DFT results

compound & space group & system & functional & remark & result & lab value \\
\hline
Pt2Al3 & I4/mmm & using the Ru2Al3 cell parameters & PBEsol & - & density of states within about 0.2 eV of the Fermi level 0.226 states/eV per atom; Drude plasma energy (mean over directions) 6.218 eV; Drude plasma energy (in the basal plane) 6.591 eV; Drude plasma energy (along c) 5.395 eV; resistivity times mean free path, ρλ (mean over directions) 12.57 10⁻¹⁶ Ω m²; resistivity times mean free path, ρλ (in the basal plane) 11.68 10⁻¹⁶ Ω m² & - \\
chromium disilicide (CrSi2) & Fddd & (001) plane strained biaxially by +3% & AM05 & - & lowest optical phonon at the zone centre (negative if imaginary) 169.1 cm⁻¹ & - \\
BiCuHfS4 & Imma & - & GAM & doubtful: it includes the strain energy of another functional's geometry & energy of formation -0.57 eV per atom & - \\
CuAgGaBO4 & I-4 & - & PBEsol+D3(BJ) & - & density of states within about 0.2 eV of the Fermi level 0.505 states/eV per atom & - \\
CdZn3Hg2S5Se & Cm & - & HSE06 & - & volume 23.2 Å³ per atom & - \\
barium trisulfide (BaS3) & Aea2 & - & PBEsol & - & energy of formation -1.11 eV per atom & - \\
chalcopyrite CuBSe2 & - & (100) plane strained biaxially by -3% & r²SCAN & without LO-TO splitting & top optical phonon 605 cm⁻¹ & - \\
K2Li4BiSb & Pmm2 & -0.75% uniaxial strain parallel to [001] & PBEsol & without LO-TO splitting & top optical phonon 385 cm⁻¹ & - \\
BeZn4SSe4 & R3m & - & PBEsol & - & energy of formation -0.70 eV per atom & - \\
AgRhS2 & R-3m & - & MACE-MPA-0 (machine-learned potential) & without LO-TO splitting & top optical phonon 340 cm⁻¹ & - \\
TaWMo2P4 & Fmm2 & - & PBEsol & - & energy of formation -0.76 eV per atom & - \\
Gd3CsNa2S6 & C2/m & - & HSE06 & - & transverse speed of sound in a polycrystal 2.309 km/s; elastic Debye temperature 256.8 K & - \\
CaPd2GeSi & I4mm & - & HSE12+SOC & - & density of states within about 0.2 eV of the Fermi level 0.408 states/eV per atom & - \\
TiMoN2 & P-6 & - & r²SCAN & - & resistivity from phonons at 300 K (in the basal plane) 28.71 μΩ cm; resistivity from phonons at 300 K (along c) 48.24 μΩ cm; electron-phonon coupling constant λ 0.199; electrons' mean free path at 300 K 10.76 nm & - \\
Sr2NiCu & R3m & - & MACE-MPA-0 (machine-learned potential) & - & lowest optical phonon at the zone centre (negative if imaginary) 74.83 cm⁻¹ & - \\
SrCu & R-3m & -3% uniaxial strain along [0001] & HSE06 & - & density of states within about 0.2 eV of the Fermi level 0.461 states/eV per atom; mean Fermi velocity 6.095 10⁵ m/s; energy relative to the unstrained cell 2.847 meV/atom; uniaxial stress, positive in tension -1.004 GPa & - \\
Cs2AgTlCl6 & Fm-3m & - & r²SCAN & - & volume 29.8 Å³ per atom & - \\
ScAgSeTe & R-3m & pressurized to 0.5 GPa & LDA & - & calculated band gap 0.93 eV & - \\
TaNO & C2/m & - & PBEsol & - & static permittivity 36.1 & - \\
Co4Ni2Al5In & I4/mmm & - & r²SCAN & - & density of states within about 0.4 eV of the Fermi level 0.522 states/eV per atom; highest zone-centre vibration of the computed cell 373.4 cm⁻¹; energy of mixing from Co2NiAl3 and Co2NiIn3 in the P4/mmm structure 58.34 meV/atom & - \\
Ta2PdAuAl2 & C2/m & - & SevenNet-l3i5 (machine-learned potential) & - & bulk modulus 180 GPa & - \\
Cd3Zn4Se7 & R3m & - & PET-OMat-S (machine-learned potential) & - & shear modulus (Hill average) 20.54 GPa; Young's modulus (Hill average) 54.07 GPa; elastic constant C11 78.49 GPa; elastic constant C12 33.46 GPa; elastic constant C13 31.11 GPa; elastic constant C33 94.08 GPa & - \\
Lu2O3 & Pnma & - & r²SCAN & - & volume 11.9 Å³ per atom & Lu2O3 (I213): volume = 13.94 Å³/atom (diffraction) \\
C3BrN & P21/m & - & HSE06+D3 & - & calculated band gap 4.88 eV & - \\